Calculated properties

With r2SCAN, we obtain for Zn4CuNi3 (space group No. 123) a formation energy from the elements of -0.21 eV per atom.
With r2SCAN, we obtain for CuSc (space group No. 62) a volume of 17.6 Å^3/atom. In experiments on CuSc (Pm-3m), the volume is 17.26 Å³/atom (diffraction).